MnPd2O4 in I41/amd by r2SCAN+U => largest atomic moment 3.92 μB, magnetisation 0.41 T
Mn2O3(OH) in Pm by r2SCAN+U => shear modulus 95 GPa, Young's modulus 232 GPa
LuAl3Se6 in P-31c by HSE06 hybrid DFT => computed band gap 4.0 eV
ZrRu₂Si in Fm3̄m, no. 225 by r2SCAN+rVV10 => energy of formation -0.8 eV/atom
CrPt₂O₆ in Pm, no. 6 by r2SCAN+U => largest atomic moment 2.11 μB, magnetisation 0.25 T, size of the spin polarisation at Fermi level 97 %, lead of parallel spins over the best other order 72 meV per magnetic atom
OsWB₂ in Pmc2₁, no. 26 by r2SCAN meta-GGA => density 16.23 g/cm³, energy above competing phases 248 meV/atom, cohesive energy 7.19 eV/atom, states at Fermi level 0.44 per eV per atom
Pt₂YB in P6₂22, no. 180 by r2SCAN meta-GGA => density 12.50 g/cm³, energy above competing phases -83 meV/atom, cohesive energy 6.52 eV/atom, states at Fermi level 0.20 per eV per atom
CsI₃ in R3̄m, no. 166 by HSE06 hybrid DFT => computed band gap 2.4 eV; vs lab value: CsI3 (Pnma): band gap 1.79 eV (single crystal)